Simulation summary

crystal & space group & system & experiment & theory & calculated lowest direct band-gap energy E_dir [eV] \\
\hline
tetragonal PtS & P42/mmc & - & optical gap 0.8 eV (298 K) & HSE06@PBE & 1.608 \\
1T-SnSe2 & P-3m1 & freestanding sheet, 2L & bulk SnSe2 (CdI2 type (C6), P-3m1): smallest direct gap 1.62 eV (direct transition, optical absorption) & LAK & 1.522 \\
orthorhombic AlIn2N3 & Cmc21 & - & - & PBE+D4 & 0.925 \\
monoclinic ZnCd2Cl6 & C2/m & freestanding sheet, layer count 1 & - & PBEsol+D3(BJ) & 3.939 \\
rhombohedral BiSnSbTe4 & R3m & - & - & optB88-vdW & 0.257 \\
chalcopyrite GaCuSe2(110) surface & - & film 7.9 angstroms in thickness & bulk GaCuSe2 (I-42d): band gap 1.7 eV (experimental value quoted from Samanta) & r2SCAN+D3(BJ) & 1.445 \\
CdSb-type ZnAs & - & - & - & PW91 & 0.608 \\
tetragonal ZrHfO4(110) surface & I41/a & film 5.4 angstroms in thickness & - & PBE0@PBE & 5.495 \\
rhombohedral PbMgSeTe & R3m & - & - & LDA & 0.811 \\
orthorhombic TiGeO4(010) surface & Cmmm & film 9.6 angstroms in thickness & - & HSE06 & 2.309 \\
monoclinic TaAlO4(001) surface & C2/m & film 18.5 angstroms in thickness & - & PBE0@PBE & 6.585 \\
hexagonal InTe & P-6m2 & freestanding sheet, layer count 1 & InTe (P63/mmc): band gap 1.8 eV (film, 2 layers, scanning tunnelling spectroscopy) & HSE06@PBE & 2.266 \\